Calculated properties

[r2SCAN+rVV10] HfSnO3 (R3m): volume = 14.2 Å³ per atom
[r2SCAN+rVV10] stannous chloride (SnCl2) (Pmn2_1): volume = 25.8 Å³ per atom; vs expt.: SnCl2 (Pnma): volume = 26.49 Å³/atom (diffraction)
[DFT-r2SCAN] CaCo2Ni3 (P6/mmm): volume = 13.8 Å³ per atom
[DFT-r2SCAN] K3Ag3As2 (R-3m): volume = 27.6 Å³ per atom; vs expt.: volume = 27.64 Å³/atom (diffraction)